DFT results

formula & symmetry & case & method & remark & result & experiment \\
\hline
Ge2Sc2Te5 & P-3m1 & - & rev-vdW-DF2 & - & mass density 5.646 g/cm³; mean nearest-neighbour (NN) spacing 2.917 angstrom; unit cell dimension a 4.170 angstrom; lattice parameter c 17.06 angstrom; mean bond length between the Sc site and its 6 nearest neighbours 2.953 angstrom & - \\
YbPbTe2 & R-3m & - & GGA-PBE & - & mass density 7.768 g/cm³; mean nearest-neighbour (NN) spacing 3.215 angstrom; unit cell dimension a 4.570 angstrom; lattice parameter c 22.53 angstrom; mean bond length between the Yb site and its 6 nearest neighbours 3.192 angstrom & - \\
Cs2WI6 & Fm-3m & - & GGA-PBEsol & - & mass density 5.668 g/cm³; mean nearest-neighbour (NN) spacing 3.005 angstrom; unit cell dimension a 11.24 angstrom; mean bond length between the W site and its 6 nearest neighbours 2.728 angstrom & a = 11.424 Å (single crystal, 296 K, single-crystal X-ray diffraction) \\
CdBeSSe & P3m1 & - & GGA-PBE & - & mass density 4.506 g/cm³; mean nearest-neighbour (NN) spacing 2.309 angstrom; unit cell dimension a 3.854 angstrom; lattice parameter c 6.661 angstrom; mean bond length between the Be site and its 4 nearest neighbours 2.280 angstrom & - \\
Sn3ZnO4 & C2/m & - & rev-vdW-DF2 & - & mass density 5.553 g/cm³; mean nearest-neighbour (NN) spacing 2.113 angstrom; unit cell dimension a 22.42 angstrom; length of lattice vector b 4.036 angstrom; lattice parameter c 6.419 angstrom; angle β between the conventional lattice vectors a and c 90.77 degrees & - \\
Y2ScAlO6 & R-3 & - & GGA-PBEsol & - & mass density 5.103 g/cm³; mean nearest-neighbour (NN) spacing 1.984 angstrom; unit cell dimension a 5.467 angstrom; lattice parameter c 13.04 angstrom; mean bond length between the Y site and its 3 nearest neighbours 2.216 angstrom & - \\
sulvanite Cu3NbS4 & P-43m & +1% uniaxial strain along [001] & GGA-PBEsol & - & mass density 4.228 g/cm³; mean nearest-neighbour (NN) spacing 2.319 angstrom; shortest bond length from S to its first coordination sphere 2.305 angstrom; maximum first-shell bond length around sulfur 2.345 angstrom; average lateral strain -0.120 % & - \\
Zn4SnSeTe4 & P4mm & - & rev-vdW-DF2 & - & mass density 6.028 g/cm³; mean nearest-neighbour (NN) spacing 2.794 angstrom; unit cell dimension a 3.941 angstrom; lattice parameter c 17.20 angstrom; mean bond length between the Zn site and its 4 nearest neighbours 2.786 angstrom & - \\
Hg2SnS2Te & Imm2 & - & GGA-PBEsol & - & mass density 8.252 g/cm³; mean nearest-neighbour (NN) spacing 2.733 angstrom; unit cell dimension a 4.053 angstrom; length of lattice vector b 5.662 angstrom; lattice parameter c 12.48 angstrom; mean bond length between the Hg site and its 6 nearest neighbours 2.891 angstrom & - \\
Bi2TiAlO6 & P4/mmm & - & r2SCAN meta-GGA & - & mass density 8.513 g/cm³; mean nearest-neighbour (NN) spacing 2.072 angstrom; unit cell dimension a 5.437 angstrom; lattice parameter c 3.886 angstrom; mean bond length between the Bi site and its 12 nearest neighbours 2.728 angstrom & - \\
cubic SnHfO3 & - & - & GGA-PBEsol & - & mass density 8.352 g/cm³; unit cell dimension a 4.094 angstrom & - \\
Ga2PF & R3m & - & rev-vdW-DF2 & - & mass density 4.287 g/cm³; mean nearest-neighbour (NN) spacing 2.306 angstrom; unit cell dimension a 3.880 angstrom; lattice parameter c 16.89 angstrom; mean bond length between the F site and its 3 nearest neighbours 2.240 angstrom & - \\
Sr2RuPbO6 & I4/m & - & GGA-PBE & - & mass density 6.642 g/cm³; mean nearest-neighbour (NN) spacing 2.131 angstrom; unit cell dimension a 5.797 angstrom; lattice parameter c 8.622 angstrom; mean bond length between the Pb site and its 6 nearest neighbours 2.321 angstrom & - \\
PbSiCSn & P3m1 & - & rVV10 & - & mass density 7.020 g/cm³; mean nearest-neighbour (NN) spacing 2.372 angstrom; unit cell dimension a 3.308 angstrom; lattice parameter c 27.41 angstrom; d_avg (Pb site to first-shell neighbours) 3.150 angstrom & - \\
Li2AgAl & F-43m & - & GGA-PBEsol & - & mass density 4.052 g/cm³; mean nearest-neighbour (NN) spacing 2.705 angstrom; unit cell dimension a 6.247 angstrom; mean bond length between the Al site and its 8 nearest neighbours 2.705 angstrom & a = 6.35 Å (diffraction) \\
LiCuPO4 & R-3 & - & GGA-PBE & not the ground state & mass density 3.405 g/cm³; mean nearest-neighbour (NN) spacing 1.666 angstrom; unit cell dimension a 4.892 angstrom; lattice parameter c 23.36 angstrom; mean bond length between the Cu site and its 6 nearest neighbours 2.136 angstrom & - \\
NiSe & R-3m & - & GGA-PBE & - & mass density 7.343 g/cm³; mean nearest-neighbour (NN) spacing 2.497 angstrom; unit cell dimension a 3.528 angstrom; lattice parameter c 8.665 angstrom; mean bond length between the Se site and its 6 nearest neighbours 2.497 angstrom & NiSe (γ, millerite type, R3m): density = 7.114 g/cm³ (powder, X-ray) \\
Pb2ZrNbO6 & I4mm & - & GGA-PBEsol & - & mass density 8.343 g/cm³; mean nearest-neighbour (NN) spacing 2.133 angstrom; unit cell dimension a 5.810 angstrom; lattice parameter c 8.191 angstrom; mean bond length between the Nb site and its 6 nearest neighbours 2.011 angstrom & - \\
AlBP2 & P-6m2 & - & PBE+D3(BJ) & - & mass density 1.804 g/cm³; mean nearest-neighbour (NN) spacing 2.092 angstrom; unit cell dimension a 3.624 angstrom; lattice parameter c 8.074 angstrom; mean bond length between the P site and its 3 nearest neighbours 2.092 angstrom & - \\
Ni2Co21B6 & Fm-3m & - & GGA-PBE & - & mass density 8.359 g/cm³; mean nearest-neighbour (NN) spacing 2.107 angstrom; unit cell dimension a 10.41 angstrom; mean bond length between the Ni site and its 4 nearest neighbours 2.353 angstrom & - \\
PbSi2 & C2/m & - & GGA-PBE & - & mass density 5.494 g/cm³; mean nearest-neighbour (NN) spacing 2.468 angstrom; unit cell dimension a 13.88 angstrom; length of lattice vector b 4.193 angstrom; lattice parameter c 6.044 angstrom; angle β between the conventional lattice vectors a and c 115.1 degrees & - \\
ZrHf3O8 & P-4m2 & - & GGA-PBE & - & mass density 7.319 g/cm³; mean nearest-neighbour (NN) spacing 2.070 angstrom; unit cell dimension a 4.010 angstrom; lattice parameter c 10.65 angstrom; mean bond length between the Hf site and its 6 nearest neighbours 2.092 angstrom & - \\
Sr3HfTi2O9 & P4/mmm & - & GGA-PBE & - & mass density 5.828 g/cm³; mean nearest-neighbour (NN) spacing 2.143 angstrom; unit cell dimension a 4.025 angstrom; lattice parameter c 11.98 angstrom; mean bond length between the Sr site and its 12 nearest neighbours 2.839 angstrom & - \\
NbP & I41md & - & DFT-LDA & - & mass density 6.697 g/cm³; mean nearest-neighbour (NN) spacing 2.508 angstrom; unit cell dimension a 3.305 angstrom; lattice parameter c 11.25 angstrom; mean bond length between the Nb site and its 6 nearest neighbours 2.512 angstrom & density = 6.54 g/cm³ (β, X-ray), a = 3.334, c = 11.378 Å (β, NbAs type) \\